formula  space group  case  functional  result  lab value
orthorhombic BeSi2Sb2  #36  -  r2SCAN+rVV10  calculated smallest direct gap 0.14 eV  -
triclinic Gd16O23  #1  -  DFT (r2SCAN)  formation energy per atom -3.6 eV/atom  -
triclinic MgNpTiO6  #2  -  DFT (r2SCAN)  mean atomic volume 12 Å^3/atom  -
LuTaOs4Sn2  P4/mmm  -  DFT (r2SCAN)  magnetic moment per atom 0.0 μB per atom  -
orthorhombic NaSrSb  #62  -  r2SCAN+rVV10  magnetic moment per atom 0.0 μB per atom  -
orthorhombic ordered Rb0.6Li0.4I  #62  -  hybrid DFT (HSE06)  calculated band gap 4.5 eV  -
monoclinic SrZrO3  #14  -  DFT (r2SCAN)  formation energy per atom -3.5 eV/atom  SrZrO3 (Pnma): formation enthalpy = -1778.2 kJ/mol (298 K)
monoclinic CuV4O10  #5  -  DFT (r2SCAN)  calculated band gap 0.0 eV  -
orthorhombic CsPbBi  #36  non-spin-polarized  DFT (r2SCAN)  mean atomic volume 45 Å^3/atom  -
monoclinic InTi4N5  #12  -  DFT (r2SCAN)  magnetic moment per atom 0.0 μB per atom  -
α-PbO2-type GeO2  -  -  DFT (r2SCAN)  mean atomic volume 9 Å^3/atom  GeO2 (P42/mnm): volume = 9.20 Å³/atom (diffraction)
orthorhombic FeSc2RuTe6  #22  -  r2SCAN+rVV10  ρ 6.31 g/cm^3; E_hull (compound itself excluded from the hull) 224 meV/atom; cohesive energy per atom 4.15 eV/atom; total DOS at the Fermi energy 0.36 per eV per atom  -
Ba3Nb5O15  P4/mbm  -  DFT (r2SCAN)  ρ 5.82 g/cm^3; E_hull (compound itself excluded from the hull) 1 meV/atom; cohesive energy per atom 6.64 eV/atom; total DOS at the Fermi energy 0.11 per eV per atom  -
monoclinic Sn2NbTe6  #3  non-spin-polarized  r2SCAN+rVV10  mean atomic volume 31 Å^3/atom  -
Cu3SiO3  Pmc21  -  DFT (r2SCAN)  ρ 4.75 g/cm^3; E_hull (compound itself excluded from the hull) 90 meV/atom; cohesive energy per atom 4.98 eV/atom; total DOS at the Fermi energy 0.00 per eV per atom  -
Cr7Ge  P-4m2  -  DFT (PBEsol)  incompressibility 221 GPa  -
tetragonal Cu3Zn2O5  #131  -  DFT (r2SCAN)  ρ 5.95 g/cm^3; E_hull (compound itself excluded from the hull) 50 meV/atom; cohesive energy per atom 3.95 eV/atom  -
orthorhombic HfRu2Te6  #58  -  r2SCAN+rVV10  ρ 8.48 g/cm^3; E_hull (compound itself excluded from the hull) 194 meV/atom; cohesive energy per atom 4.31 eV/atom; total DOS at the Fermi energy 0.40 per eV per atom  -
monoclinic SrCu2F6  #12  -  DFT (r2SCAN)  mean atomic volume 14 Å^3/atom  -
monoclinic Ba3Cu2Ga  #12  -  DFT (r2SCAN)  formation energy per atom -0.2 eV/atom  -
triclinic RbInGeCl6  #2  -  DFT (r2SCAN)  ρ 2.86 g/cm^3; E_hull (compound itself excluded from the hull) 21 meV/atom; cohesive energy per atom 3.09 eV/atom  -
tetragonal CdFe2Te4  #121  -  DFT (r2SCAN)  largest atomic magnetic moment 3.44 Bohr magnetons; magnetic polarization J 0.00 T; energy advantage of parallel spin alignment over the best alternative arrangement -390 meV per magnetic atom  -
tetragonal CrNbF6  #139  -  r2SCAN+U  modulus of rigidity 21 GPa; elastic modulus 56 GPa  -
orthorhombic CdTlAs  #62  -  DFT (r2SCAN)  mean atomic volume 26 Å^3/atom  -
Zr2CrAg  I4/mmm  -  DFT (r2SCAN)  magnetic moment per atom 0.0 μB per atom  -
trigonal Ti3CrFe6Si2  #156  -  a learned potential, on a structure that the potential relaxed and DFT didn't  volume of the MLFF-optimized structure without DFT optimization 12.58 Å^3/atom; energy of formation ΔE_f from a machine-learned interatomic potential at the geometry optimized with that potential rather than DFT -0.342 eV/atom; ΔE_MLIP vs. competing phases (MLIP-relaxed, not DFT-relaxed) 96 meV/atom  -
tetragonal CaCdO2  #123  (110) surface plane  DFT (r2SCAN)  VBM depth below vacuum 4.2 eV  -
rhombohedral Fe2SiO4  #160  -  DFT (r2SCAN)  largest atomic magnetic moment 3.54 Bohr magnetons; magnetic polarization J 1.36 T; energy advantage of parallel spin alignment over the best alternative arrangement 6 meV per magnetic atom  Fe2SiO4 (fayalite, Pnma): ordered moment = 3.83 μB (for Fe, 35 K, M2 site, neutron diffraction)
triclinic Cr2InSi  #2  -  DFT (r2SCAN)  ρ 6.33 g/cm^3; E_hull (compound itself excluded from the hull) 53 meV/atom; cohesive energy per atom 3.60 eV/atom; total DOS at the Fermi energy 0.48 per eV per atom  -
orthorhombic CaAl2ThO6  #31  -  DFT (r2SCAN)  magnetic moment per atom 0.0 μB per atom  -
tetragonal Nb2FeCo  #129  -  DFT (r2SCAN)  mean atomic volume 15 Å^3/atom  -
rhombohedral Ru3Pt3Ga  #166  -  DFT (r2SCAN)  ρ 15.88 g/cm^3; E_hull (compound itself excluded from the hull) 34 meV/atom; cohesive energy per atom 5.78 eV/atom; total DOS at the Fermi energy 0.67 per eV per atom  -